Simulation summary

With PBEsol, we obtain for CdS5Zn4 [R3m, #160] a cell volume per atom of 20.3 Å³ per atom.

Calculations on cubic tungstia (+1.5% (110) biaxial strain) with SevenNet-0 (machine-learned potential) yield a cell volume per atom of 14.7 Å³ per atom. In the lab, unstrained WO3 (P21/c) shows a volume of 13.22 Å³/atom (diffraction).

With LDA, we obtain for A-type Y2O3 [P-3m1] a cell volume per atom of 12.9 Å³ per atom. In experiments on Y2O3 (Ia-3), the volume is 14.87 Å³/atom (diffraction).

Calculations on Hf3N5Zr2 [C2/m, #12] (uniaxially strained by -1% along [100]) with PBE yield a cell volume per atom of 11.8 Å³ per atom.

With PET-OMAD-S (machine-learned potential), we obtain for B2N6Sc3Y [Cm, #8] a cell volume per atom of 14.5 Å³ per atom.

Calculations on MgO6Zn5 [R3, #146] (under 6 GPa pressure) with PBE yield a cell volume per atom of 11.8 Å³ per atom.

Calculations on La3Ti2N3O4 [I-4m2] (at 8 GPa) with PBEsol yield a cell volume per atom of 12.5 Å³ per atom.

Calculations on Eu2STe [P4/mmm, #123] with MACE-MPA-0 (machine-learned potential) yield a cell volume per atom of 30.5 Å³ per atom.

Calculations on L10 GaTi (uniaxially strained by -2.4% along [001]) with PBE yield a cell volume per atom of 15.6 Å³ per atom.

With PBE, we obtain for N3Nb2Ta [Pmn21, #31] (+0.8% (001) biaxial strain) a cell volume per atom of 11.1 Å³ per atom.

Calculations on Zr3Si3P8 [P-6] (at 5 GPa) with PET-OMat-S (machine-learned potential) yield a cell volume per atom of 18.2 Å³ per atom.

With PBEsol, we obtain for TaNbRu2 [P4/mmm] a cell volume per atom of 15.6 Å³ per atom.

With PBEsol, we obtain for CNNbZr [P4/mmm, #123] a cell volume per atom of 11.4 Å³ per atom.

With PBE, we obtain for HgSTeZn [P-4m2, #115] a cell volume per atom of 27.9 Å³ per atom.

With MACE-MPA-0 (machine-learned potential), we obtain for GeO3Ti [Amm2, #38] a cell volume per atom of 12.5 Å³ per atom.

Calculations on GeSi3TaTi3 [Pmm2, #25] (-1.2% (001) biaxial strain) with PBEsol yield a cell volume per atom of 14.7 Å³ per atom.

Calculations on zinc monosulfide (ZnS) [P63/mmc, #194] with PBE yield a cell volume per atom of 16.8 Å³ per atom. In experiments on ZnS (8-layer polytype, P63mc), the volume is 19.71 Å³/atom (diffraction).

Calculations on Al3As6GaIn2 [Cm, #8] with PBE yield a cell volume per atom of 25.4 Å³ per atom.

Calculations on In2PAs [R3m] with rSCAN yield a cell volume per atom of 27.0 Å³ per atom.

With PBE, we obtain for beta-brass (CuZn) [Pm-3m, #221] (under 7.5 GPa pressure) a cell volume per atom of 12.3 Å³ per atom. In the lab, CuZn (Pm-3m) at ambient pressure shows a volume of 12.77 Å³/atom (diffraction).

Calculations on Ge5Si [Imm2] (-3% uniaxial strain along [100]) with GFN1-xTB (tight binding) yield a cell volume per atom of 23.6 Å³ per atom.

With PBE, we obtain for B4Er4Ni13 [Cmmm, #65] a cell volume per atom of 13.2 Å³ per atom.

Calculations on Cd5Hg3Te8 [Pm, #6] (ordered, space group Pm, 46% unlike pairs) with PET-OMat-S (machine-learned potential) yield a cell volume per atom of 36.6 Å³ per atom.

Calculations on AlInSb2 [R3m, #160] (under 8 GPa pressure) with PBEsol yield a cell volume per atom of 28.0 Å³ per atom.

With EAM (force field), we obtain for Fe4Ni2PdPt [Pmm2, #25] (-1.5% (100) biaxial strain) a cell volume per atom of 12.0 Å³ per atom.

Calculations on MoReS4 [P-6m2, #187] with rev-vdW-DF2 yield a cell volume per atom of 17.7 Å³ per atom.

Calculations on Ba2O6TiZr [P4/mmm, #123] (uniaxially strained by -0.8% along [110]) with SevenNet-l3i5 (machine-learned potential) yield a cell volume per atom of 14.3 Å³ per atom.

With PBEsol, we obtain for ZnPbS2 [R-3m] a cell volume per atom of 20.4 Å³ per atom.

With CHGNet 0.3.0 (machine-learned potential), we obtain for MoPZr [P-62m, #189] (-1.6% (0001) biaxial strain) a cell volume per atom of 16.2 Å³ per atom.

With MACE-MPA-0+D3(BJ) (machine-learned potential), we obtain for W2Mo2S7Se [Pm] (-0.5% biaxial strain in the (001) plane) a cell volume per atom of 17.9 Å³ per atom.

With MACE-MPA-0 (machine-learned potential), we obtain for CdMgO6Sn2 [Pmn21, #31] (+0.75% (001) biaxial strain) a cell volume per atom of 12.0 Å³ per atom.

Calculations on Ga3In2N5 [R3m, #160] (-2.4% (0001) biaxial strain) with GFN1-xTB (tight binding) yield a cell volume per atom of 14.0 Å³ per atom.